Relaxed structures from a DFT study of B on Zr's site in PbZrO3 (Pbam)

They can include metastable forms and reference structures, such as a clean host or a free molecule. Learned potentials proposed many of the starting structures, and made any amorphous part.

A periodic cell (BO48Pb16Zr15, charge -1), relaxed in r2SCAN with forces of up to 0.14 eV/Å left:
80
Lattice="-5.9157 0 8.2202 5.9157 0 8.2202 0 11.8259 0" pbc="T T T"
O -0.13 8.922 1.804
O 0.117 2.631 1.895
O 0.274 5.955 1.871
Zr -1.365 7.352 2.017
O -0.091 11.657 2.355
Pb 1.204 1.88 3.757
O -1.352 1.777 4.146
O -1.533 7.528 4.088
O 1.325 9.948 4.117
Pb -1.141 10.424 4.143
Pb -1.757 4.512 4.159
Pb 1.762 7.406 4.16
O 1.65 4.053 4.273
O -2.886 5.819 5.881
O -0.082 11.699 5.948
O 2.887 5.964 5.985
O -2.913 11.815 6.008
O 3.073 11.762 6.026
O 0.023 5.895 6.118
Zr 1.584 10.406 6.136
Zr -4.365 10.454 6.12
Zr -1.49 1.502 6.191
Zr 4.405 1.506 6.193
Zr 1.457 4.433 6.249
Zr -1.376 7.345 6.184
O -3.134 8.724 6.191
O 2.775 8.73 6.308
O -0.11 8.926 6.383
O 0.129 2.842 6.538
O -2.848 3.038 6.586
O 3.075 2.987 6.599
Pb 1.777 7.388 8.071
Pb -4.233 7.804 8.106
Pb -1.125 10.344 8.058
O 4.712 1.024 8.227
Pb 1.31 1.594 8.23
O 4.167 7.124 8.2
O -1.802 7.183 8.2
Pb 4.73 10.299 8.237
O -4.646 10.445 8.189
O 1.251 10.579 8.229
O -1.165 1.057 8.257
Pb -1.842 4.372 8.346
O 1.777 4.781 8.322
Pb -4.668 1.741 8.36
Pb 4.202 4.348 8.396
O -4.263 4.859 8.404
B -4.414 5.49 9.657
O 3.051 2.948 10.004
O 0.25 2.765 10.093
O -2.674 2.976 10.095
O -3.155 8.717 10.103
O -0.166 8.938 10.077
Zr -1.44 7.427 10.221
O 2.823 8.639 10.163
Zr -1.473 1.358 10.28
Zr 4.35 1.402 10.277
Zr 1.398 4.466 10.324
O -3.239 5.845 10.333
Zr 1.551 10.275 10.272
Zr -4.377 10.369 10.32
O -0.1 5.844 10.365
O -2.955 11.803 10.444
O 2.947 11.719 10.503
O 3.157 5.707 10.577
O 0.055 11.765 10.721
Pb -2.073 4.31 11.958
Pb 1.196 1.485 12.251
O -1.745 7.563 12.281
O 1.321 9.909 12.332
O -1.304 1.864 12.364
O 1.657 4.096 12.396
Pb 1.881 7.513 12.39
Pb -1.152 10.325 12.431
O 0.041 0.011 13.976
O 0.096 5.99 14.275
Zr -1.426 7.321 14.344
Zr 1.419 4.478 14.409
O -0.226 9.021 14.51
O 0.148 2.888 14.779

A periodic cell (BO48Pb16Zr15, charge -1), relaxed in r2SCAN with forces of up to 0.14 eV/Å left:
80
Lattice="-5.9157 0 8.2202 5.9157 0 8.2202 0 11.8259 0" pbc="T T T"
B 0.545 4.603 1.317
O 0.048 3.378 1.751
O -0.179 8.98 1.84
O 0.032 5.776 1.885
O 0.169 0.22 2.36
Pb -1.272 4.332 3.669
Pb 1.82 7.406 3.783
O -1.201 1.909 4.136
O -1.61 7.636 4.106
O 1.315 9.996 4.107
Pb 1.22 1.498 4.182
O 1.417 4.064 4.231
Pb -1.147 10.28 4.313
O 0.083 0.074 5.809
O 2.996 5.789 6.022
O -2.835 11.743 5.975
Zr -4.36 10.396 6.15
O 3.048 11.728 6.065
Zr -1.551 1.519 6.207
Zr 4.403 1.457 6.186
Zr 1.32 4.455 6.194
O -3 5.913 6.184
O 0.063 6.026 6.168
Zr -1.443 7.342 6.169
Zr 1.564 10.348 6.172
O -3.166 8.722 6.316
O -0.276 9.104 6.272
O 2.973 2.922 6.407
O 2.737 8.691 6.369
O 0.053 2.871 6.568
O -2.962 2.959 6.626
Pb 4.097 4.462 7.838
Pb 1.718 7.341 8.111
Pb 4.759 10.262 8.144
O -1.171 1.022 8.226
Pb 1.21 1.588 8.201
O 4.111 7.14 8.204
O -1.653 7.395 8.241
Pb -4.137 7.47 8.181
Pb -1.236 10.239 8.212
O -4.677 10.574 8.222
O 1.192 10.563 8.232
O 4.676 1.194 8.273
Pb -4.669 1.853 8.349
O 1.751 4.696 8.278
O -4.519 4.629 8.437
Pb -2.029 4.443 8.516
O 0.192 2.817 10.043
O -2.759 2.901 10.052
O 2.766 8.653 10.12
Zr 4.452 7.384 10.214
O -3.214 8.696 10.166
O -0.228 9.134 10.188
Zr -1.467 1.375 10.275
Zr 4.339 1.401 10.278
O 3.127 3.04 10.268
Zr 1.486 4.445 10.331
Zr -1.328 7.375 10.271
Zr 1.562 10.323 10.282
Zr -4.394 10.402 10.284
O -2.819 5.94 10.445
O 0.146 6.02 10.372
O -2.793 11.651 10.461
O 3.024 11.774 10.464
O 3.031 5.867 10.624
O 0.148 0.029 10.704
Pb -2.258 4.29 12.013
Pb 1.139 1.538 12.317
O -1.29 1.748 12.346
Pb 1.849 7.42 12.321
O -1.7 7.707 12.324
O 1.382 9.939 12.34
Pb -1.158 10.354 12.277
O 1.467 4.144 12.394
O 0.052 0.008 14.066
Zr 1.406 4.466 14.342
Zr -1.453 7.365 14.336
O -0.001 5.945 14.37
O -0.198 8.992 14.613
O 0.082 2.878 14.704

A periodic cell (BO48Pb16Zr15, charge -2, atomic moments summing to 0.6 μB), relaxed in r2SCAN with forces of up to 0.15 eV/Å left:
80
Lattice="-5.9157 0 8.2202 5.9157 0 8.2202 0 11.8259 0" pbc="T T T"
B 0.374 4.418 1.391
O 0.009 3.172 1.874
O -0.107 5.611 1.94
O -0.193 9.042 1.868
O 0.124 0.183 2.361
Pb -1.56 4.417 3.816
Pb 1.164 1.543 4.089
O -1.283 1.867 4.146
Pb 1.829 7.612 4.11
O -1.39 7.696 4.074
O 1.304 9.999 4.093
O 1.512 4.09 4.209
Pb -1.137 10.187 4.174
O -2.864 5.884 5.712
O 0.142 0.135 5.833
O -2.875 11.768 6.029
Zr 1.338 4.453 6.147
O 3.034 5.813 6.102
Zr -1.467 7.371 6.148
O 3.084 11.721 6.053
Zr -1.539 1.476 6.197
Zr 4.421 1.484 6.157
O 0.157 6.112 6.175
O 2.669 8.638 6.211
O -0.249 9.138 6.246
Zr -4.334 10.333 6.172
Zr 1.544 10.411 6.177
O -3.11 8.726 6.256
O 2.961 2.935 6.443
O 0.047 2.918 6.526
O -2.923 2.974 6.628
Pb 4.03 4.428 7.899
Pb 1.681 7.308 8.002
O -1.137 1.023 8.217
O 4.688 1.227 8.243
Pb 1.203 1.574 8.174
O 4.165 7.216 8.198
O -1.487 7.455 8.228
Pb -1.233 10.137 8.209
Pb 4.766 10.313 8.171
O -4.719 10.643 8.21
O 1.234 10.554 8.223
Pb -4.622 1.865 8.339
O 1.726 4.748 8.289
O -4.801 4.448 8.436
Pb -1.858 4.476 8.385
Pb -4.084 7.001 8.538
O -2.717 2.957 9.957
O 0.228 2.789 10.088
O 3.132 3.111 10.202
O -2.821 5.974 10.245
Zr 4.467 7.4 10.222
O -3.139 8.739 10.182
O 2.838 8.709 10.191
O -0.175 9.125 10.173
Zr -4.368 10.378 10.234
Zr -1.469 1.378 10.254
Zr 4.362 1.458 10.269
Zr 1.429 4.422 10.33
Zr -1.31 7.417 10.31
Zr 1.583 10.333 10.296
O 2.998 0.01 10.408
O -2.864 11.733 10.431
O 0.151 6.032 10.492
O 0.118 0.028 10.695
O 3.007 5.916 10.68
Pb -2.254 4.331 11.857
Pb 1.155 1.496 12.347
O -1.367 1.782 12.318
Pb 1.8 7.324 12.316
O 1.368 10.021 12.346
O 1.582 4.114 12.395
O -1.658 7.643 12.35
Pb -1.105 10.384 12.364
O 0.043 0.021 14.017
O 0.151 6.017 14.325
Zr 1.475 4.45 14.373
Zr -1.363 7.346 14.369
O 0.125 2.864 14.562
O -0.25 9.074 14.55

A periodic cell (BO48Pb16Zr15, charge -2, atomic moments summing to 0.6 μB), relaxed in r2SCAN with forces of up to 0.12 eV/Å left:
80
Lattice="-5.9157 0 8.2202 5.9157 0 8.2202 0 11.8259 0" pbc="T T T"
O -0.159 8.939 1.906
O 0.022 2.777 1.96
O 0.16 5.997 2.136
Zr -1.476 7.442 2.067
O -0.015 11.686 2.23
B 1.241 5.435 2.786
Pb 1.38 2.067 3.659
O 1.036 4.695 3.941
O -1.398 1.435 4.085
Pb -1.704 4.615 4.087
O -1.595 7.311 4.141
O 1.397 10.082 4.137
Pb -1.175 10.662 4.059
Pb 1.79 7.724 4.309
O 2.949 5.949 5.944
O -2.789 5.694 5.981
O -2.876 11.733 6.05
O -0.067 11.667 6.035
O 3.115 11.756 6
Zr -1.48 1.519 6.13
Zr 1.516 4.497 6.112
Zr 4.427 1.527 6.207
Zr -1.439 7.382 6.226
O -3.135 8.656 6.173
Zr -4.343 10.364 6.221
Zr 1.602 10.467 6.178
O -2.865 2.947 6.267
O 0.149 2.887 6.301
O 0.036 5.932 6.341
O 2.757 8.72 6.301
O -0.076 8.867 6.432
O 3.03 2.959 6.561
Pb -1.834 4.521 8.026
Pb -1.155 10.461 7.99
O -4.188 4.524 8.095
Pb 1.648 7.363 8.051
O -1.225 1.124 8.201
O 4.678 1.09 8.202
Pb 1.354 1.728 8.158
O 1.751 4.72 8.187
O 4.224 7.125 8.229
O -4.643 10.493 8.225
O 1.273 10.577 8.238
O -1.902 7.009 8.282
Pb -4.495 2.174 8.436
Pb 4.802 10.431 8.367
Pb 4.156 4.45 8.461
Pb -4.325 7.101 8.539
O 0.138 2.859 9.946
O 2.959 2.878 9.912
O -0.188 8.969 10.042
Zr -1.398 1.378 10.249
Zr 4.362 1.451 10.233
Zr 1.348 4.478 10.25
O -3.229 8.613 10.183
O -2.873 2.802 10.301
O -0.011 5.979 10.264
Zr -1.424 7.477 10.291
O 2.737 8.6 10.251
Zr 1.529 10.334 10.274
Zr -4.311 10.381 10.277
O 3.173 5.638 10.394
O 3.092 11.597 10.379
O -2.8 11.696 10.402
O -3.388 5.789 10.603
O 0.129 11.82 10.685
Pb -1.953 4.237 12.021
O 1.629 4.142 12.249
O -1.227 1.801 12.337
O -1.675 7.634 12.324
O 1.343 9.93 12.341
Pb 1.763 7.615 12.443
Pb 1.227 1.504 12.475
Pb -1.136 10.4 12.499
O 0.081 0 13.999
O 0.122 6.048 14.249
Zr 1.387 4.485 14.283
Zr -1.387 7.378 14.403
O 0.148 2.86 14.515
O -0.217 9.052 14.468

A periodic cell (BO48Pb16Zr15, charge -3), relaxed in r2SCAN with forces of up to 0.15 eV/Å left:
80
Lattice="-5.9157 0 8.2202 5.9157 0 8.2202 0 11.8259 0" pbc="T T T"
B 0.32 4.354 1.466
O -0.229 9.112 1.9
O 0.033 3.095 1.961
O -0.186 5.53 2.018
Zr -1.413 7.407 2.005
O 0.113 0.179 2.37
Pb -1.627 4.463 3.863
Pb 1.134 1.572 4.092
Pb 1.845 7.626 4.079
O -1.322 7.704 4.068
O 1.306 10.004 4.095
O -1.336 1.808 4.157
O 1.567 4.122 4.196
Pb -1.125 10.172 4.151
O -2.871 5.9 5.44
O 0.128 0.107 5.848
Zr 1.34 4.457 6.129
O 3.013 5.836 6.138
Zr -1.528 7.348 6.146
O 3.064 11.747 6.077
O -2.873 11.759 6.103
Zr -1.543 1.467 6.205
Zr -4.4 4.467 6.159
O 0.078 6.046 6.172
O 2.68 8.646 6.202
O -0.25 9.112 6.224
Zr -4.335 10.329 6.183
Zr 1.542 10.412 6.171
O -3.112 8.714 6.317
O 0.099 2.865 6.447
O 2.978 2.941 6.448
O -2.907 2.997 6.623
Pb 4.019 4.431 7.911
Pb 1.673 7.309 7.985
O -1.112 1.048 8.221
O 4.708 1.261 8.247
Pb 1.222 1.57 8.155
O 4.163 7.236 8.209
O -1.336 7.509 8.236
Pb -1.219 10.093 8.177
Pb 4.771 10.34 8.178
O 1.232 10.514 8.223
O -4.728 10.654 8.221
Pb -1.835 4.579 8.346
O 1.701 4.728 8.28
Pb -4.607 1.873 8.356
Pb -4.165 6.822 8.437
O -4.906 4.402 8.486
O -2.709 2.976 9.946
O 0.264 2.747 10.136
Zr -1.472 1.393 10.239
O 3.131 3.12 10.177
O -2.803 5.971 10.214
O 2.846 8.707 10.214
O -0.151 9.127 10.242
Zr -4.358 10.382 10.231
Zr 4.362 1.464 10.282
Zr 1.414 4.421 10.312
Zr -1.33 7.441 10.294
O -3.074 8.797 10.263
Zr 1.588 10.336 10.304
O 2.982 0.022 10.357
O -2.891 11.779 10.434
O 0.168 6.057 10.535
O 0.095 0.011 10.7
O 2.993 5.936 10.653
Pb -2.218 4.34 11.822
Pb 1.737 7.302 12.207
Pb 1.147 1.536 12.33
O -1.362 1.782 12.318
Pb -1.093 10.402 12.339
O 1.576 4.097 12.377
O -1.644 7.592 12.365
O 1.406 10.071 12.362
O 0.029 0.013 14.04
Zr -1.475 1.493 14.381
O 0.168 6.022 14.386
Zr -1.356 7.359 14.378
O 0.154 2.873 14.54
O -0.247 9.078 14.55

A periodic cell (BO48Pb16Zr15, charge -4, atomic moments summing to 0.6 μB), relaxed in r2SCAN with forces of up to 0.14 eV/Å left:
80
Lattice="-5.9157 0 8.2202 5.9157 0 8.2202 0 11.8259 0" pbc="T T T"
O -0.032 8.736 1.708
O -0.438 3.611 2.008
Zr -1.438 1.502 2.068
O 0.098 5.942 2.128
O -0.236 11.447 2.212
B 0.233 4.649 2.616
Pb 1.482 1.967 3.601
O 0.903 4.409 3.802
O -1.375 1.715 4.068
O -1.66 7.555 4.094
O 1.315 9.991 4.092
Pb 1.8 7.431 4.224
Pb -1.176 10.432 4.224
Pb -1.913 4.326 4.39
O 2.972 5.869 5.758
O -0.014 11.742 5.837
O -2.883 11.748 5.907
Zr 1.464 4.379 6.025
O -2.941 5.846 5.968
O 0.13 6.005 6.045
O -2.851 2.979 6.125
Zr 1.573 10.397 6.138
O 3.124 11.679 6.094
Zr -1.45 1.464 6.182
Zr 4.412 1.469 6.188
Zr -1.413 7.331 6.205
O 2.689 8.634 6.191
O -3.145 8.691 6.192
Zr -4.337 10.361 6.233
O -0.185 8.987 6.301
O 0.1 2.891 6.366
O 3 2.888 6.633
O 1.696 4.777 8.095
Pb 1.645 7.255 8.114
O -1.271 1.06 8.198
O 4.829 1.244 8.224
Pb 1.454 1.683 8.227
O -4.267 4.364 8.166
O 4.11 7.117 8.17
O -1.588 7.287 8.218
Pb -1.143 10.205 8.152
O 1.233 10.544 8.188
O -4.64 10.606 8.228
Pb 4.151 4.43 8.331
Pb 4.787 10.409 8.468
Pb -4.507 1.848 8.588
Pb -2.001 4.42 8.6
Pb -4.262 7.03 8.763
O 2.929 2.864 9.818
O 0.109 2.892 9.901
O -3.113 8.694 10.13
O 2.829 8.72 10.103
O -0.16 9.099 10.064
Zr -1.353 1.339 10.249
O -2.755 2.879 10.197
Zr 1.428 4.451 10.24
O 0.221 6.083 10.226
O 3.135 5.685 10.344
O -2.779 5.894 10.293
Zr -1.318 7.417 10.296
Zr 4.388 7.378 10.286
Zr -4.329 10.318 10.293
Zr 1.595 10.369 10.26
O 3.021 11.819 10.27
O -2.908 11.77 10.417
O 0.143 0.007 10.648
Pb -1.968 4.247 12.131
O -1.271 1.724 12.327
O 1.627 4.16 12.264
O -1.577 7.684 12.316
O 1.371 9.97 12.315
Pb -1.077 10.315 12.451
Pb 1.266 1.498 12.557
Pb 1.779 7.544 12.585
O 0.078 11.813 14.006
O 0.083 6.017 14.304
O 0.089 2.852 14.39
Zr 1.344 4.437 14.406
Zr -1.412 7.383 14.389
O -0.188 9.025 14.449

A periodic cell (BO48Pb16Zr15, charge -5), relaxed in r2SCAN with forces of up to 0.13 eV/Å left:
80
Lattice="-5.9157 0 8.2202 5.9157 0 8.2202 0 11.8259 0" pbc="T T T"
O -0.368 9.268 1.888
O -0.436 5.295 2.022
O 0.137 2.981 2.094
Zr -1.422 7.29 2.058
O 0.131 0.176 2.402
B 0.224 4.264 2.626
Pb 1.445 7.284 3.625
O 0.797 4.449 3.871
Pb 1.138 1.468 4.128
O -1.355 1.787 4.126
O -1.202 7.602 4.109
O 1.286 9.976 4.072
Pb -1.142 10.15 4.081
Pb -1.987 4.338 4.225
O 0.087 0.057 5.799
Zr 1.521 4.419 5.906
O -2.923 5.875 5.884
O -2.984 0.012 5.977
O 2.973 0.014 5.995
O -2.938 8.847 6.103
Zr 1.575 10.317 6.128
Zr -1.543 1.435 6.186
Zr 4.408 1.45 6.206
O 2.985 5.918 6.218
O 0.132 5.995 6.231
Zr -1.472 7.324 6.16
Zr -4.339 10.293 6.191
O 0.2 2.844 6.324
O -2.844 2.995 6.345
O -0.12 9.037 6.289
O 2.964 8.87 6.357
O 3.005 2.934 6.518
Pb 1.431 7.079 7.968
Pb 1.273 1.658 8.069
Pb -1.201 10.071 8.129
Pb 4.725 10.205 8.149
O -1.201 1.095 8.204
Pb 4.077 4.4 8.182
O -4.277 4.457 8.184
O 1.71 4.688 8.213
O -1.356 7.514 8.201
O -4.646 10.592 8.219
O 1.255 10.567 8.212
O 4.715 1.341 8.271
O 4.425 7.226 8.271
Pb -4.565 2.084 8.463
Pb -1.986 4.439 8.536
Pb -4.473 6.985 8.754
O 0.185 2.811 9.881
O -2.712 2.932 10.072
O 3.061 3.062 10.11
O -0.227 9.197 10.139
O -2.843 5.998 10.227
O 0.285 6.246 10.15
O -3.107 8.775 10.185
Zr 1.569 10.34 10.244
Zr -4.38 10.416 10.242
Zr -1.406 1.364 10.264
Zr 4.337 1.45 10.296
Zr 1.32 4.45 10.289
Zr -1.388 7.446 10.295
O 2.807 8.7 10.367
O 3.026 11.775 10.416
O -2.86 11.763 10.462
O 0.144 0.045 10.728
O 2.937 5.91 10.674
Pb -1.971 4.271 12.032
Pb 1.622 7.459 12.15
O -1.295 1.836 12.344
O 1.566 4.112 12.325
O -1.195 7.691 12.33
O 1.262 9.973 12.341
Pb -1.116 10.299 12.32
Pb 1.187 1.448 12.526
O 0.009 11.809 14.033
Zr 1.34 4.505 14.381
O -0.029 5.916 14.352
Zr -1.472 7.387 14.36
O 0.156 2.826 14.527
O -0.12 9 14.65

A periodic cell (BO48Pb16Zr15, charge -5), relaxed in r2SCAN with forces of up to 0.10 eV/Å left:
80
Lattice="-5.9157 0 8.2202 5.9157 0 8.2202 0 11.8259 0" pbc="T T T"
Zr -1.402 7.508 2.022
O -0.18 9.144 1.995
O 0.015 0.125 2.321
O 0.038 2.989 2.29
O -0.06 6.041 2.357
Pb -1.368 4.479 3.696
Pb 1.504 1.512 3.795
Pb 1.536 6.824 3.917
Pb -1.115 10.288 4.026
O -1.699 1.74 4.111
O -1.536 7.822 4.135
O 1.272 10.247 4.13
O 1.803 4.43 4.248
O -2.99 6.025 5.772
O 0.055 5.944 5.961
O -0.216 11.671 6.038
Zr -1.49 1.489 6.101
Zr 4.367 1.54 6.097
Zr -4.356 10.23 6.13
Zr 1.556 10.34 6.13
O -3.106 0.098 6.167
O 2.779 0.18 6.199
O 0.197 2.75 6.207
Zr -4.369 4.354 6.179
Zr 1.429 4.385 6.213
O 2.868 6.143 6.179
Zr -1.431 7.328 6.177
O -2.853 8.961 6.267
O 0.014 8.899 6.432
O 3.031 8.985 6.422
O 3.075 3.104 6.543
O -2.872 2.977 6.622
Pb -4.576 1.246 7.719
Pb 1.823 7.329 7.94
Pb 4.723 10.241 7.931
Pb -1.232 10.28 7.976
Pb 1.312 1.397 8.071
O -1.218 1.253 8.24
O 4.614 1.54 8.227
Pb 4.303 4.33 8.171
O -1.569 7.317 8.249
O 4.236 7.314 8.25
O -4.608 10.584 8.224
O 1.2 10.75 8.229
O 1.713 4.8 8.284
Pb -1.764 4.432 8.389
O -5.029 3.853 8.451
Pb -4.086 6.567 8.522
B -4.811 3.221 9.64
O -3.634 2.579 9.958
O 3.249 3.257 10.137
O -0.164 9.196 10.13
Zr 4.403 1.444 10.243
Zr -1.526 1.557 10.214
O 2.812 8.885 10.203
Zr -4.33 10.321 10.232
O 2.798 0.207 10.32
O 0.4 2.707 10.317
Zr 1.475 4.471 10.29
Zr -1.317 7.497 10.304
O -2.887 8.976 10.345
Zr 1.519 10.401 10.264
O -2.963 0.036 10.49
O 0.13 6.016 10.464
O -2.866 6.177 10.534
O -0.095 0.1 10.682
O 2.997 6.008 10.662
Pb -1.812 4.379 11.786
Pb 1.409 1.581 12.141
Pb -1.27 10.338 12.076
O -1.814 1.822 12.299
Pb 1.863 7.301 12.276
O 1.296 10.193 12.335
O 1.691 4.164 12.38
O -1.256 7.744 12.385
O 0.184 2.74 14.248
Zr -1.315 7.282 14.341
O -0.182 11.745 14.349
O 0.089 5.826 14.582
O -0.038 8.913 14.68

A periodic cell (BO48Pb16Zr15, charge -1), relaxed in r2SCAN with forces of up to 0.12 eV/Å left:
80
Lattice="-5.9157 0 8.2202 5.9157 0 8.2202 0 11.8259 0" pbc="T T T"
B 0.446 4.522 1.332
O -0.055 3.332 1.848
O 0.017 5.747 1.857
O -0.186 9.011 1.879
O 0.148 0.193 2.377
Pb -1.354 4.322 3.695
Pb 1.202 1.48 4.121
O -1.224 1.907 4.132
O -1.56 7.539 4.106
Pb 1.794 7.654 4.122
O 1.315 10.006 4.094
O 1.431 4.103 4.181
Pb -1.149 10.255 4.249
O 0.097 0.082 5.789
O 3.071 11.723 6.031
O -2.873 11.761 5.955
Zr 1.342 4.461 6.138
O 2.996 5.821 6.136
Zr -1.537 1.469 6.192
Zr 4.407 1.482 6.166
O 0.108 6.07 6.193
Zr -1.482 7.352 6.177
O 2.662 8.639 6.181
O -0.249 9.102 6.208
Zr -4.343 10.335 6.167
Zr 1.552 10.399 6.191
O -3.12 8.734 6.256
O 2.966 2.942 6.41
O 0.042 2.912 6.539
O -2.918 5.832 6.497
O -2.943 2.936 6.653
Pb 4.037 4.453 7.866
Pb 1.683 7.274 8.042
O -1.153 1.071 8.213
O 4.66 1.202 8.243
Pb 1.207 1.67 8.222
O 4.145 7.3 8.193
O -1.474 7.601 8.237
Pb -1.246 10.086 8.209
Pb 4.768 10.279 8.178
O 1.245 10.505 8.225
O -4.718 10.604 8.208
Pb -4.568 1.908 8.344
Pb -1.742 4.345 8.33
O 1.702 4.675 8.275
O -4.67 4.475 8.429
Pb -4.061 7.132 8.461
O -2.762 2.899 9.964
O 0.142 2.897 10.024
O -2.747 5.919 10.029
O 3.076 3.016 10.246
Zr 4.48 7.373 10.213
O -3.17 8.717 10.205
O -0.205 9.149 10.213
Zr -4.37 10.381 10.247
Zr -1.462 1.362 10.267
Zr 4.356 1.417 10.252
Zr 1.483 4.45 10.348
Zr -1.32 7.399 10.3
O 2.764 8.642 10.253
Zr 1.567 10.349 10.282
O 0.218 6.096 10.425
O -2.831 11.698 10.438
O 3.058 11.759 10.449
O 3.074 5.849 10.519
O 0.176 0.072 10.702
Pb -2.327 4.326 11.777
Pb 1.823 7.478 12.168
O -1.339 1.801 12.318
O -1.699 7.577 12.329
O 1.358 9.956 12.339
Pb 1.146 1.506 12.396
O 1.617 4.253 12.417
Pb -1.13 10.367 12.36
O 0.056 0.025 13.987
Zr 1.422 4.465 14.371
O 0.048 5.959 14.396
Zr -1.389 7.354 14.356
O -0.257 9.071 14.526
O 0.117 2.856 14.598

A periodic cell (BO48Pb16Zr15, charge -2, atomic moments summing to 0.6 μB), relaxed in r2SCAN with forces of up to 0.21 eV/Å left:
80
Lattice="-5.9157 0 8.2202 5.9157 0 8.2202 0 11.8259 0" pbc="T T T"
B 0.441 4.388 1.325
O 0.043 3.159 1.834
O -0.112 5.547 1.856
O -0.311 9.177 1.893
Zr -1.344 7.33 2.047
O 0.14 0.207 2.421
Pb -1.438 4.295 3.716
Pb 1.573 7.351 3.683
Pb 1.22 1.488 4.127
O -1.231 1.912 4.15
O -1.664 7.613 4.138
O 1.256 10.002 4.101
Pb -1.133 10.236 4.125
O 1.442 4.152 4.194
O 0.125 0.141 5.827
O -2.908 11.792 5.995
O 3.03 11.753 5.966
Zr 1.566 10.34 6.145
Zr -1.521 1.43 6.177
Zr 4.393 1.456 6.155
Zr 1.356 4.494 6.155
O 3.019 5.837 6.204
O 0.019 6.005 6.182
Zr -1.458 7.381 6.194
Zr -4.372 10.342 6.191
O -3.183 8.697 6.283
O -0.244 9.089 6.258
O 2.97 2.937 6.369
O 2.824 8.766 6.418
O -2.942 5.841 6.506
O -0.002 2.983 6.609
O -2.901 2.966 6.652
Pb 4.065 4.444 7.851
O -1.147 1.065 8.222
O 4.648 1.238 8.23
Pb 1.209 1.634 8.184
Pb -1.68 4.292 8.19
O 4.265 7.297 8.248
Pb 1.86 7.359 8.181
Pb -1.219 10.14 8.215
Pb 4.687 10.201 8.162
O -4.696 10.604 8.224
O 1.223 10.569 8.212
Pb -4.545 1.869 8.309
O 1.738 4.622 8.279
Pb -4.048 7.176 8.326
O -1.595 7.567 8.254
O -4.666 4.429 8.428
O -2.71 2.938 9.952
O 0.2 2.854 10.034
O -0.19 9.138 10.141
Zr 4.386 1.434 10.238
O 2.781 8.68 10.199
O -3.177 8.763 10.246
Zr -1.452 1.379 10.274
O 3.152 3.074 10.285
Zr 1.48 4.462 10.332
O 0.104 5.99 10.333
O -2.938 6.075 10.295
Zr -1.331 7.395 10.31
Zr -4.384 10.405 10.253
Zr 1.577 10.366 10.259
O 3.053 11.789 10.445
O 3.024 5.92 10.511
O -2.859 11.743 10.46
O 0.16 0.052 10.698
Pb -2.311 4.336 11.765
Pb 1.802 7.541 12.221
O -1.312 1.807 12.315
O -1.356 7.704 12.336
O 1.364 9.95 12.33
Pb -1.134 10.299 12.327
Pb 1.139 1.498 12.397
O 1.641 4.26 12.414
O 0.048 0.012 13.983
Zr -1.422 7.373 14.321
Zr 1.406 4.469 14.37
O 0.035 5.944 14.429
O 0.151 2.824 14.575
O -0.212 9.056 14.585

A periodic cell (BO48Pb16Zr15, charge -2, atomic moments summing to 0.6 μB), relaxed in r2SCAN with forces of up to 0.17 eV/Å left:
80
Lattice="-5.9157 0 8.2202 5.9157 0 8.2202 0 11.8259 0" pbc="T T T"
B 0.371 4.403 1.386
O 0.012 3.153 1.851
O -0.224 9.074 1.931
O -0.132 5.579 1.961
O 0.137 0.205 2.352
Pb -1.512 4.401 3.801
Pb 1.872 7.576 4.026
Pb 1.189 1.512 4.076
O -1.446 7.7 4.078
O 1.305 10.038 4.097
Pb -1.142 10.137 4.118
O -1.265 1.865 4.151
O 1.475 4.071 4.211
O -2.867 5.874 5.747
O 0.187 0.2 5.889
O -2.897 11.8 6.044
Zr 1.338 4.46 6.149
O 3.05 5.798 6.055
O 3.101 11.699 6.069
Zr -1.527 1.466 6.191
Zr 4.413 1.475 6.154
O 0.154 6.112 6.166
Zr -1.463 7.369 6.165
O 2.689 8.647 6.242
O -0.256 9.148 6.229
Zr -4.335 10.329 6.178
Zr 1.546 10.389 6.168
O -3.11 8.727 6.258
O 2.944 2.919 6.435
O -0.007 2.986 6.599
O -2.912 3.006 6.658
Pb 4.045 4.451 7.851
Pb 1.672 7.327 8.029
Pb 1.192 1.548 8.146
O -1.151 1.012 8.22
O 4.684 1.198 8.24
O 4.154 7.184 8.199
O -1.442 7.475 8.235
Pb -1.233 10.141 8.213
Pb 4.746 10.345 8.166
O 1.219 10.533 8.225
O -4.733 10.646 8.213
Pb -4.615 1.84 8.336
Pb -1.804 4.393 8.326
O 1.75 4.78 8.283
O -4.793 4.468 8.446
Pb -4.099 6.931 8.526
O -2.715 2.959 9.939
O 0.201 2.829 10.029
O 3.137 3.108 10.232
Zr 4.466 7.392 10.209
O 2.835 8.701 10.162
O -3.126 8.77 10.203
O -0.182 9.138 10.206
Zr -4.365 10.382 10.233
Zr -1.459 1.383 10.256
Zr 4.365 1.452 10.267
Zr 1.442 4.419 10.32
Zr -1.304 7.411 10.299
Zr 1.585 10.329 10.296
O -2.884 6.047 10.355
O -2.868 11.751 10.429
O 3.018 11.815 10.402
O 0.13 6.009 10.457
O 0.141 0.05 10.682
O 3.005 5.922 10.69
Pb -2.275 4.335 11.846
O -1.351 1.776 12.318
Pb 1.834 7.325 12.336
O 1.388 10.03 12.347
Pb 1.16 1.462 12.363
O 1.536 4.124 12.39
O -1.638 7.681 12.355
Pb -1.113 10.358 12.355
O 0.056 0.03 14.011
Zr 1.455 4.443 14.349
O 0.14 6.015 14.35
Zr -1.371 7.363 14.366
O -0.249 9.085 14.544
O 0.117 2.862 14.581
